DFT results

When the (100) surface of InSn2Te2I in Cmcm is calculated with r2SCAN+rVV10, the surface formation energy is 0.29 J m⁻².

When a (001)-oriented surface of Ca2TiO4 in I4/mmm is calculated with r2SCAN+rVV10, the surface formation energy is 1.24 J m⁻².

When a (110)-oriented surface of cubic BSb is calculated with DFT-r2SCAN, the surface formation energy is 1.31 J m⁻².

We ran DFT-r2SCAN on ThCr2Si2-type GdIr2Si2 and found that its shear modulus of elasticity is 117 GPa and its Young's modulus is 289 GPa.

We ran DFT-HSE06 on BaGe(BO3)2 in R-3c and found that its calculated energy band gap is 6.18 eV.

When Gd2IrTe in Pnma is calculated with r2SCAN+rVV10, the largest atom-resolved magnetic moment is 7.09 μ_B, the magnetic polarization J is 0.00 T, the absolute spin polarisation at the Fermi level is 0.00 % and the min(E_non-FM) − E_FM is -5 meV per magnetic atom.

We ran DFT-r2SCAN on a (001)-oriented surface of ThV2Si2N in P4/mmm and found that its work function Φ is 3.03 eV.

When PbAsO2Cl in P212121 is calculated with DFT-r2SCAN, the calculated energy band gap is 3.84 eV.

We ran DFT-r2SCAN on Ir11Pt2HgSn12Bi2 in R-3m and found that its volume per atom is 20.6 Å³/atom.

We ran DFT-r2SCAN on Pr2CoRu3Si4 in P-4m2 and found that its bulk modulus K is 136 GPa.

When Na3Er4CuPd24O32 in Imm2 is calculated with DFT-PBEsol, the enthalpy of formation is -1.12 eV/atom.

We ran DFT-r2SCAN on TiSi2AsPS2 in Pnma and found that its net magnetic moment μ is 0.00 Bohr magnetons per atom.

We ran DFT-r2SCAN on Ag2BeSiS4 in I-4 and found that its calculated energy band gap is 2.70 eV.

When SrSnO2 in Pmmn is calculated with r2SCAN+rVV10, the volume per atom is 20.5 Å³/atom.

We ran DFT-r2SCAN on NaCa3GdPd11O16 in Cm and found that its enthalpy of formation is -1.45 eV/atom.

When CaLaAsTe in P4/mmm is calculated with r2SCAN+rVV10, the shear modulus of elasticity is 35 GPa and the Young's modulus is 87 GPa.

We ran DFT-r2SCAN on Ni2PtGa in P4/mmm and found that its largest atom-resolved magnetic moment is 0.51 μ_B, its magnetic polarization J is 0.22 T, its absolute spin polarisation at the Fermi level is 55 % and its min(E_non-FM) − E_FM is 37 meV per magnetic atom.

When a (201)-oriented surface of LiAl16Te8S16 in Cm is calculated with DFT-r2SCAN, the surface formation energy is 0.50 J m⁻².

We ran DFT-r2SCAN on Bi2Zr5O13 in P-1 and found that its mass density is 7.16 g cm⁻³ and its E_coh is 6.57 eV/atom.

When Hf3SnO7 in Pca21 is calculated with DFT-r2SCAN, the bulk modulus K is 88 GPa.

We ran DFT-r2SCAN on a (103)-oriented surface of LaMgGe in P4/nmm and found that its surface formation energy is 0.94 J m⁻².

When Zn2Be8Se7S3 in P1 is calculated with r2SCAN+rVV10, the energy above the convex hull of competing phases is 26 meV per atom.

When Ta8Ir8Cu3Ga3Sn5 in R3m is calculated with DFT-r2SCAN, the volume per atom is 17.5 Å³/atom.

We ran DFT-r2SCAN on the (011) surface of AgInGeSe2S2 in C2 (remark: may be polar) and found that its surface formation energy is 0.48 J m⁻².

When SrSc2O4 in Pnma is calculated with an estimate of Ce³⁺'s light (r2SCAN+U ΔSCF and a learned potential's force constants, scaled to measurement), the est. Ce(III) 5d-to-4f transition energy in emission is 2.45 eV.

In the lab, SrTiO3 (I4/mcm) shows a band gap of 3.2 eV (single crystal, 4.2 K, spectroscopic ellipsometry). When tetragonal SrTiO3 is calculated with DFT-HSE06, the calculated energy band gap is 3.39 eV.

When KAcN2H2 in R-3m is calculated with DFT-r2SCAN, the enthalpy of formation is -0.73 eV/atom.

When Be4CrN4 in P63mc is calculated with DFT-r2SCAN, the largest atom-resolved magnetic moment is 0.98 μ_B, the magnetic polarization J is 0.00 T and the min(E_non-FM) − E_FM is -47 meV per magnetic atom.

When Sc5Ir4Sn in P4/m is calculated with DFT-PBEsol, the volume per atom is 17.3 Å³/atom.

When AgGaSi3H2Br3 in P-1 (carriers: holes) is calculated with DFT-HSE06, the smallest principal hole effective mass (HSE06) is 0.33 mₑ, the assured valence-band density of states effective mass at the HSE06 level is 1.29 mₑ, the valence band complexity factor N_v*K* from HSE06 is 3.5, the assured HSE06 complexity factor for holes is 3.5 and the min[E_VB1(k) − E_VB2(k)] for the top two valence bands near the VBM (HSE06) is 0.03 eV.

When SrLaIrH6Te in P2/m is calculated with DFT-r2SCAN, the shear modulus of elasticity is 32 GPa and the Young's modulus is 80 GPa.

We ran DFT-PBEsol on BaSrSiO4 in P212121 and found that its shear modulus of elasticity is 49 GPa and its Young's modulus is 123 GPa.